crystal & space group & system & theory & volume [A^3/atom] & expt. \\
\hline
AuFe4Nb & F-43m & - & r2SCAN+rVV10 & 13.4 & - \\
YCdAsSe & R3m & - & LDA & 29.5 & - \\
Pb3Si11 & I-4m2 & - & PET-OMat-S (machine-learned potential) & 24.3 & - \\
Au5Ta & C2/m & 6 GPa & r2SCAN & 17.0 & - \\
IrCsRb2Cl6 & I4/m & - & r2SCAN & 32.6 & - \\
Ga2NbTa & Pm & - & AM05 & 16.1 & - \\
La5Lu3O12 & Pm & - & PBEsol & 14.2 & - \\
TiAlO3 & R-3 & - & r2SCAN+rVV10 & 9.5 & - \\
PtCo & P4/nmm & - & PBEsol & 12.9 & PtCo (P4/mmm): volume = 13.34 Å³/atom (diffraction) \\
KNa2SbO4 & I-42m & - & PBEsol & 16.3 & - \\
In2GaPAs2 & P3m1 & - & PBEsol & 25.4 & - \\
ZnHg2Mg3S6 & P3m1 & - & PET-OMAD-S (machine-learned potential) & 22.9 & - \\
IrNbZr2 & Ama2 & - & GAM & 19.1 & - \\
AlIrMo6 & Pm-3 & - & HSE12s & 14.9 & - \\
ZrW2S2Se4 & C2 & - & r2SCAN+rVV10 & 21.2 & - \\
HgCaO2 & R-3m & uniaxially strained by +1.5% along [11-20] & PBEsol & 17.1 & - \\
W & Pm-3n & uniaxially strained by +0.5% along [110] & GFN1-xTB (tight binding) & 17.7 & unstrained W (Pm-3n): volume = 16.42 Å³/atom (diffraction) \\
Ca2P2O7 & C2/m & - & LDA & 12.6 & Ca2P2O7 (P41): volume = 12.27 Å³/atom (diffraction) \\
Mo2B3 & Imm2 & - & r2SCAN-L & 9.8 & - \\
MgBa4Te5 & R-3m & - & GAM & 42.5 & - \\
LiCu6Ge & P-6m2 & - & MACE-MPA-0 (machine-learned potential) & 12.4 & - \\
Y3PdAg2 & P4/mmm & at 1 GPa & PBEsol & 22.0 & - \\
NiSi2 & Fm-3m & -2.25% biaxial strain in the (110) plane & HSE06 & 12.7 & unstrained NiSi2 (Fm-3m): volume = 13.17 Å³/atom (diffraction) \\
HgCaI2 & R-3m & ε_biax = +1.5% in the (11-20) plane & rev-vdW-DF2 & 43.4 & - \\